DFT results

* antiperovskite Mg3NAs (space group Pm-3m): r²SCAN volume 14.8 Å³/atom
* C49 HfSi2, (010)-plane biaxial strain: +0.5%: r²SCAN volume 16.3 Å³/atom; vs lab value: unstrained HfSi2 (Cmcm): volume = 16.23 Å³/atom (diffraction)
* VBiO5 (space group C2/c, #15): TM volume 15.5 Å³/atom
* CrCuTe4 (space group P2/m, #10): PBEsol volume 24.6 Å³/atom